Q: What does DFT (PBEsol) give for CoY$_{2}$SrO$_{5}$ in Immm (-1.2% biaxial strain parallel to (001)) (remark: doubtful: the k-mesh, or the interpolation on it, may be too coarse)?
A: The magnetic moment per atom is 0.24 μB per atom.

Q: What does DFT (PBE) give for Ni$_{2}$PtCo in Pmmm?
A: The magnetic moment per atom is 0.86 μB per atom.

Q: What does DFT-LDA give for FeCl2 in C2/m (remark: not the ground state)?
A: The magnetic moment per atom is 0.00 μB per atom.
When FeCl2 (R-3m) is measured, the saturation moment per atom is 1.467 μB (single crystal, in a saturating field, 4.2 K, saturation magnetisation above the metamagnetic transition).

Q: What does HSE06 hybrid DFT give for SrMnO$_{3}$ (strontium manganite) in P6$_{3}$/mmc?
A: The magnetic moment per atom is 0.60 μB per atom.

Q: What does DFT (PBE) give for NbVO$_{4}$ in I-4m2 (+1% biaxial strain in (001), no Poisson relaxation)?
A: The magnetic moment per atom is 0.31 μB per atom.

Q: What does DFT (PBE) give for CoMnC$_{2}$O$_{6}$ in R-3 (-1.5% biaxial strain parallel to (0001))?
A: The magnetic moment per atom is 0.20 μB per atom.

Task: estimate the DFT (PBE) result for VYO$_{3}$ in Imma (+2% axial strain along [010] at fixed cross-section).
Answer: magnetic moment per atom 0.40 μB per atom

Q: What does DFT (PBE) give for MnFePd3Ni3 in Amm2 (+0.75% uniaxial strain along [010])?
A: The magnetic moment per atom is 1.20 μB per atom.

Q: What does DFT (PBEsol) give for Ni$_{2}$CoMn in Pmm2 (-1.5% biaxial strain parallel to (001)) (remark: doubtful)?
A: The magnetic moment per atom is 1.03 μB per atom.

Task: estimate the DFT (PBEsol) result for PtVSSe$_{3}$ in P3m1 (+1.5% shear deformation between [1-100] and [0001]).
Answer: magnetic moment per atom 0.21 μB per atom

Q: What does r2SCAN+rVV10 give for PtSnVSe$_{6}$ in P3m1 (uniaxial strain ε = +1.5% along [11-20])?
A: The magnetic moment per atom is 0.14 μB per atom.

Task: estimate the DFT (PBE) result for MnW$_{2}$B$_{2}$ in P4/mbm.
Answer: magnetic moment per atom 0.39 μB per atom